First-principles data

At the SevenNet-l3i5 (machine-learned potential) level, SnSi3 (space group #42) (remark: without LO-TO splitting) shows a top zone-centre optical mode of 433 cm^-1.
At the PBEsol level, Ta2Mg4S9 (space group #165) (remark: without LO-TO splitting) shows a top zone-centre optical mode of 414 cm^-1.
At the BLYP level, cubic tungsten trioxide (+1.5% biaxial strain in the (001) plane, other dimensions held) (remark: without LO-TO splitting) shows a top zone-centre optical mode of 552 cm^-1.
At the PET-OMat-S (machine-learned potential) level, NiAs-type manganese selenide (+0.5% uniaxial strain along [1-100]) (remark: without LO-TO splitting) shows a top zone-centre optical mode of 186 cm^-1.
At the PBE+D3(BJ) level, AgCaAs (space group #189) (+1.6% biaxial strain in the (0001) plane, other dimensions held) (remark: without LO-TO splitting) shows a top zone-centre optical mode of 234 cm^-1.
According to MACE-MPA-0 (machine-learned potential), Ni5PtFeMn (space group #123) (remark: without LO-TO splitting) has a top zone-centre optical mode of 254 cm^-1.
At the PBE level, Al4P2AsSb (space group #160) (on the lattice of Ga4P2AsSb) (remark: without LO-TO splitting) shows a top zone-centre optical mode of 433 cm^-1.
According to PET-OMat-S (machine-learned potential), Co2OS (space group #160) (remark: doubtful: it relaxed to a cell whose proportions differ from the given one's by over 8%; without LO-TO splitting) has a top zone-centre optical mode of 400 cm^-1.
According to rVV10, hexagonal GST124 (space group #166) (remark: without LO-TO splitting) has a top zone-centre optical mode of 157 cm^-1. Measurements on GeSb2Te4 (alloy, R-3m) find a highest zone-centre phonon of 172.5 cm⁻¹ (film, Raman scattering at 633 nm).
At the MS2 level, zinc-blende GaSb (space group F-43m) (remark: without LO-TO splitting) shows a top zone-centre optical mode of 227 cm^-1. Experiment gives it a highest zone-centre phonon of 226 cm⁻¹ (by Raman scattering, on a bulk sample).
According to PBE, HgCdS2 (space group #115) (on the lattice of CdHgSe2) (remark: without LO-TO splitting) has a top zone-centre optical mode of 224 cm^-1.
At the PBE+D3 level, monoclinic indium monoselenide (+2.25% biaxial strain in the (010) plane, other dimensions held) (remark: doubtful: it relaxed to a cell whose proportions differ from the given one's by over 8%; without LO-TO splitting) shows a top zone-centre optical mode of 205 cm^-1. In experiments on unstrained InSe (γ (3R), R3m), the highest zone-centre phonon is 225 cm⁻¹ (single crystal, A1 nonpolar mode, Raman scattering).
At the PET-OMAD-S (machine-learned potential) level, GaInPAs (space group #156) (+2.25% uniaxial strain along [0001], other dimensions held) (remark: without LO-TO splitting) shows a top zone-centre optical mode of 315 cm^-1.
At the MACE-MPA-0 (machine-learned potential) level, yttrium niobate (YNbO4) (space group #31) (remark: without LO-TO splitting) shows a top zone-centre optical mode of 771 cm^-1. In the lab, YNbO4 (M fergusonite (monoclinic), C2/c) shows a highest zone-centre phonon of 815 cm⁻¹ (powder, Raman-active modes only, Raman spectroscopy).
According to SevenNet-0 (machine-learned potential), CuNb (space group #187) (remark: without LO-TO splitting) has a top zone-centre optical mode of 192 cm^-1.
According to GFN1-xTB (tight binding), boron nitride (BN) (space group #42) (+2.4% uniaxial strain along [100]) (remark: without LO-TO splitting) has a top zone-centre optical mode of 1225 cm^-1. As measured, unstrained BN (hexagonal, AA' stacking, P63/mmc) has a highest zone-centre phonon of 1367 cm⁻¹ (infrared spectroscopy).
According to PBE, Ga2AlP2As (space group #119) (remark: without LO-TO splitting) has a top zone-centre optical mode of 423 cm^-1.
At the PET-MAD-S 1.6+D3(BJ) (machine-learned potential) level, a two-dimensional crystal of InBiBr6 (+4.8% biaxial strain in its plane) (remark: without LO-TO splitting) shows a top zone-centre optical mode of 189 cm^-1.
According to PBE+D4, LiNaC2 (space group #44) (remark: without LO-TO splitting) has a top zone-centre optical mode of 1865 cm^-1.
At the PBEsol level, WTa2Ge3 (space group #63) (remark: without LO-TO splitting) shows a top zone-centre optical mode of 281 cm^-1.
According to MACE-MPA-0 (machine-learned potential), Pd3Ir3GeSi2 (space group P-6) (remark: without LO-TO splitting) has a top zone-centre optical mode of 361 cm^-1.
At the PBE level, rhombohedral perovskite potassium niobate (remark: without LO-TO splitting) shows a top zone-centre optical mode of 586 cm^-1. Experiment gives KNbO3 (R3m) a highest zone-centre phonon of 600 cm⁻¹ (A1(TO) frequency).
At the PBE level, wurtzite aluminum nitride (space group #186) (+1% biaxial strain in the (0001) plane) (remark: without LO-TO splitting) shows a top zone-centre optical mode of 699 cm^-1. As measured, AlN (F-43m) has a highest zone-centre phonon of 646 cm⁻¹ (film, infrared spectroscopic ellipsometry).
According to PBEsol, t-tellurium (-0.8% uniaxial strain along [1-100]) (remark: without LO-TO splitting) has a top zone-centre optical mode of 125 cm^-1. Experimentally, unstrained Te (P3221) has a highest zone-centre phonon of 141 cm⁻¹ (Raman at room temperature).